HISS+SOC gives Zr<sub>3</sub>Au<sub>2</sub> (space group I4/mmm) an average volume per atom of 20.6 Å³ per atom. HSE06+D3 predicts that SrAl<sub>2</sub>SnO<sub>6</sub> (space group P-3m1) has an average volume per atom of 11.9 Å³ per atom. r²SCAN+SOC predicts that ZrNb<sub>2</sub>C<sub>2</sub> (space group Immm) has an average volume per atom of 14.2 Å³ per atom. PET-OMat-S (machine-learned potential) gives ErNiAs (space group F-43m) an average volume per atom of 18.5 Å³ per atom. MACE-MPA-0 (machine-learned potential) gives W3MoGe2Si6 (space group Pm) an average volume per atom of 13.9 Å³ per atom. PET-OMat-S (machine-learned potential) predicts that Fe<sub>6</sub>C<sub>3</sub>N<sub>2</sub> (space group R-3m) (external pressure of 4 GPa) has an average volume per atom of 9.3 Å³ per atom. GGA-PBEsol gives CsInMo2O8 (space group P-3m1) an average volume per atom of 20.0 Å³ per atom. MACE-MPA-0 (machine-learned potential) predicts that GaB<sub>3</sub>NP<sub>3</sub> (space group Pm) has an average volume per atom of 11.8 Å³ per atom. GGA-PBEsol predicts that ScAg<sub>2</sub>O<sub>4</sub> (space group I4<sub>1</sub>/a) has an average volume per atom of 11.3 Å³ per atom. GGA-PBEsol predicts that In<sub>6</sub>AlSb<sub>7</sub> (space group R3m) (uniaxial [0001] strain of -2%) has an average volume per atom of 33.5 Å³ per atom. DFT-LDA gives zinc-blende CdS (space group F-43m) (+1% uniaxial strain along [110]) an average volume per atom of 24.2 Å³ per atom. In the lab, unstrained CdS (F-43m) shows a volume of 24.81 Å³/atom (diffraction). r2SCAN meta-GGA gives V<sub>9</sub>MoW (space group Cm) an average volume per atom of 13.7 Å³ per atom. SevenNet-l3i5 (machine-learned potential) predicts that RbLiCuAs (space group P2<sub>1</sub>/m) (+1% biaxial strain parallel to (001)) has an average volume per atom of 26.5 Å³ per atom. r2SCAN meta-GGA predicts that Ta<sub>2</sub>Co (space group I4/mcm) (uniaxial [110] strain of +1.5%) has an average volume per atom of 15.4 Å³ per atom. As measured, unstrained Ta2Co (I4/mcm) has a volume of 15.49 Å³/atom (diffraction). r2SCAN meta-GGA gives SnGe<sub>2</sub>SiSe<sub>8</sub> (space group P-4) an average volume per atom of 28.8 Å³ per atom. r²SCAN-L gives T′-La2CuO4 (space group I4/mmm) an average volume per atom of 14.4 Å³ per atom. Experimentally, La2CuO4 (Cmce) has a volume of 13.63 Å³/atom (diffraction). HSE06+D3 predicts that B<sub>2</sub>Br<sub>3</sub>I<sub>3</sub> (space group Pm) (external pressure of 4 GPa) has an average volume per atom of 27.9 Å³ per atom. GGA-PBEsol gives YP (space group Cmcm) an average volume per atom of 21.1 Å³ per atom. Measurements on YP (Fm-3m) find a volume of 22.69 Å³/atom (diffraction). r2SCAN meta-GGA predicts that Ca<sub>4</sub>Ni<sub>4</sub>Si<sub>3</sub>Ge (space group R3) (+3% biaxial strain parallel to (0001)) has an average volume per atom of 19.8 Å³ per atom. GGA-PBEsol gives Al<sub>3</sub>NiCu<sub>2</sub> (space group P4mm) an average volume per atom of 12.6 Å³ per atom. r²SCAN+D3(BJ) predicts that In3B3N4P2 (space group Amm2) (at 5 GPa) has an average volume per atom of 13.8 Å³ per atom. GGA-PBEsol gives Ag<sub>2</sub>CdSnSe<sub>3</sub>Te (space group Cm) an average volume per atom of 28.5 Å³ per atom. SevenNet-l3i5 (machine-learned potential) predicts that SrZnBiF (space group P4/nmm) has an average volume per atom of 24.4 Å³ per atom. r²SCAN-L predicts that β-BeO (uniaxial [100] strain of -1%) has an average volume per atom of 7.1 Å³ per atom. Measurements on unstrained BeO (P42/mnm) find a volume of 6.97 Å³/atom (diffraction). r2SCAN meta-GGA predicts that TaTiPtAl<sub>3</sub> (space group P-3m1) (ordered, space group P-3m1, 25% unlike pairs) has an average volume per atom of 15.4 Å³ per atom. PET-OMat-S (machine-learned potential) gives CaCd<sub>5</sub>Se<sub>6</sub> (space group C2/m) an average volume per atom of 24.3 Å³ per atom. r2SCAN meta-GGA gives Ga<sub>7</sub>P<sub>5</sub>Sb<sub>2</sub> (space group R3m) an average volume per atom of 22.5 Å³ per atom. GGA-PBEsol predicts that Ge<sub>7</sub>S<sub>6</sub>Te (space group R-3m) has an average volume per atom of 19.9 Å³ per atom. GGA-PBEsol gives La2OsRhSi4 (space group Amm2) an average volume per atom of 18.7 Å³ per atom. N12 gives WNi<sub>8</sub> (space group I4/mmm) (uniaxial [100] strain of +2.4%) an average volume per atom of 11.0 Å³ per atom. GGA-PBEsol predicts that BaSn<sub>2</sub>Te<sub>3</sub> (space group P-3m1) (ordered, space group P-3m1, 17% unlike pairs) has an average volume per atom of 34.6 Å³ per atom. r²SCAN-L predicts that orthorhombic CsPbBr<sub>3</sub> has an average volume per atom of 37.9 Å³ per atom. In experiments on it, the volume is 39.66 Å³/atom (293 K, diffraction).